Calculations on Ti4FeB6 (Cmmm) with DFT (r2SCAN) yield a ΔHf of -0.94 eV/atom.
With DFT (r2SCAN), we obtain for UMn2Ge2 (I4/mmm) a volume per atom of 18.2 Å3/atom. Measurements on UMn2Ge2 (I4/mmm) find a volume of 17.12 Å³/atom (diffraction).
Calculations on Tm2In (P63/mmc) with DFT (r2SCAN) (remark: 4f moments left out; the magnetic order is undecided) yield a largest atom-resolved magnetic moment of 0.21 μ_B, a volume magnetization μ0M of 0.09 T, an absolute DOS spin polarization at EF of 51 % and an energetic preference for ferromagnetism over the lowest-lying alternative ordering of 3 meV per magnetic atom.
Calculations on Th3Mn2Fe5Co2 (C2/m) with DFT (r2SCAN) yield a volume per atom of 16.7 Å3/atom.
Calculations on GdZr4C5 (P4/nmm) with DFT (r2SCAN) yield a B0 of 188 GPa.
Calculations on Fe3Co5B2 (P4/mbm) with DFT (r2SCAN) yield a magnetization M of 1.52 Bohr magnetons per atom.
With DFT (r2SCAN), we obtain for Sr4Ca2Au2Pb (Immm) a ΔHf of -0.60 eV/atom.
With r²SCAN+D4, we obtain for (C2H3N)(CNI) (R3m) a ΔHf of 0.20 eV/atom.
With DFT (r2SCAN), we obtain for Cu2UO2(PO4)2 (C2/m) a volume per atom of 13.1 Å3/atom.
With r²SCAN+rVV10, we obtain for Li2CuVS4 (P-42m) a ρ_calc of 2.57 g/cc, an energy relative to competing phases of 43 meV per atom and an atomization energy per atom of 4.11 eV/atom.
With DFT (r2SCAN), we obtain for NaPa(AsO4)2 (I-4m2) a magnetization M of 0.00 Bohr magnetons per atom.
Calculations on TlLuTe2 (R-3m) with DFT (r2SCAN) yield a calculated minimum vertical gap between the valence and conduction bands of 1.90 eV.
With r²SCAN+rVV10, we obtain for TaO2Cl2 (P-1) a calculated band gap of 1.98 eV.
Calculations on Cs2GeClF5 (I4mm) with hybrid DFT (HSE06) yield a calculated band gap of 6.46 eV.
With r²SCANh, we obtain for Ac2ThN2H4 (I-4m2) a calculated band gap of 2.03 eV.
With DFT (r2SCAN), we obtain for Pd2AgSi (Cmcm) a magnetization M of 0.00 Bohr magnetons per atom.
With r²SCAN+rVV10, we obtain for RbCd4As3 (R-3m) a ρ_calc of 5.90 g/cc, an energy relative to competing phases of -9 meV per atom and an atomization energy per atom of 2.25 eV/atom.
Calculations on Hf2ZrN2 (R-3m) with DFT (r2SCAN) yield a B0 of 217 GPa.
Calculations on PdSeS (C2/m) with r²SCAN+rVV10 yield a calculated band gap of 0.00 eV. Measurements on PdSeS (alloy, Pbca) find a band gap of 0.65 eV.
With DFT (r2SCAN), we obtain for NaCrSe2 (R-3m) a magnetization M of 0.75 Bohr magnetons per atom. When NaCrSe2 (R-3m) is measured, the saturation moment per atom is 0.75 μB (single crystal, in a saturating field, 2 K, SQUID magnetometry).
Calculations on RbBF4 (rubidium tetrafluoroborate) (Pnma) with r²SCAN+rVV10 yield a shear modulus G of 8 GPa and a Young modulus of 22 GPa.
With r²SCAN+U, we obtain for ZrMo2O8 (zirconium molybdate) (P-3m1) a magnetization M of 0.00 Bohr magnetons per atom.
With DFT (r2SCAN), we obtain for RuVO4 (Cc) (remark: the magnetic order is undecided) a largest atom-resolved magnetic moment of 0.51 μ_B, a volume magnetization μ0M of 0.00 T, an absolute DOS spin polarization at EF of 0.0 % and an energetic preference for ferromagnetism over the lowest-lying alternative ordering of -2 meV per magnetic atom.
Calculations on IrVF6 (R-3) with r²SCAN+U yield a ρ_calc of 6.06 g/cc.
Calculations on ScAlCO (P-3m1) with r²SCAN+rVV10 yield a calculated band gap of 0.39 eV.
Calculations on Be(BF4)2 (beryllium tetrafluoroborate) (P-4) with DD-r²SCANH yield a calculated band gap of 15.81 eV.
With DFT (r2SCAN), we obtain for Li11BiO8 (P-3m1) a volume per atom of 8.9 Å3/atom.
Calculations on SrCd(O2)2 (I41/a) with hybrid DFT (HSE06) yield a magnetization M of 0.00 Bohr magnetons per atom.
Calculations on Be2ScF7 (C2) with PBE0 yield a ΔHf of -3.71 eV/atom.
Calculations on zircon (ZrSiO4) with PBE0 yield a calculated band gap of 7.27 eV. In experiments on ZrSiO4 (I41/amd), the band gap is 6.5 eV (body-centred tetragonal, approximate experimental value).
Calculations on Li2BiInF6 (C2221) with DFT (r2SCAN) yield a volume per atom of 14.5 Å3/atom.
Calculations on LaCoSn (Pnma) with DFT-PBE yield a ΔHf of -0.45 eV/atom.